First-principles data

[DFT-PBEsol] lanthanum scandium oxide LaScO3 in P3m1, trigonal: calculated band gap = 3.5 eV; vs measured: LaScO3 (Pnma): band gap 6.0 eV (onset of optical conductivity)